Calculated properties

crystal  symmetry  system  functional  calculated band gap [eV]  observed
rock salt CaS  -  P = 1 GPa  HSE06@PBE  3.5  CaS (Fm-3m) at ambient pressure: band gap 4.41 eV
MgO  Fm-3m  at 4.5 GPa  PBEsol  4.9  MgO (Fm-3m) at ambient pressure: band gap 7.7 eV (direct, optical)
B1 CsF  -  (001) biaxial strain, ε = -1%  GLLB-SC  10.5  unstrained CsF (rock salt, Fm-3m): band gap 9.8 eV (mostly low-temperature values)
Al4PN3  R3m, #160  -  LAK  0.0  -
SnGeSi4  I-4m2  -  TASK  0.7  -
wurtzite ZnO  P63mc, #186  under uniaxial strain of -1% in the [0001] direction  GW (G₀W₀@PBE)  1.9  unstrained ZnO (hexagonal, P63mc): band gap 3.3 eV
T2-MgAl2C2  P-3m1  +1% uniaxial strain along [11-20]  PBEsol+D3(BJ)  1.6  -
otavite (CdCO3)  R-3c  -  rev-vdW-DF2  2.8  -
chalcopyrite LiAlTe2  -  in the LiGaTe2 lattice  HSE06@PBE  3.0  -
ZrPtGe  F-43m  at 3 GPa  HSE06@PBE  1.5  -
nickel boride Ni2B  I4/mcm, #140  -  r2SCAN+rVV10  0.0  band gap 0 eV (metallic, no gap)
aluminum gallium antimonide AlGaSb2  P-4m2, #115  -  PBE  0.5  -
scandium indium nitride ScInN2  P4/mmm, #123  -  PBE0  2.4  -
BN  P-6m2  -1.5% biaxial strain in the (0001) plane  LDA  4.3  unstrained BN (P-6m2): optical gap 6.04 eV (deep-UV cryogenic micro-photoluminescence of the exciton)
lithium barium arsenide LiBaAs  P-6m2, #187  -  HSE06@PBE  1.2  -
delafossite CuLaO2  -  -  vdW-DF-cx  2.6  -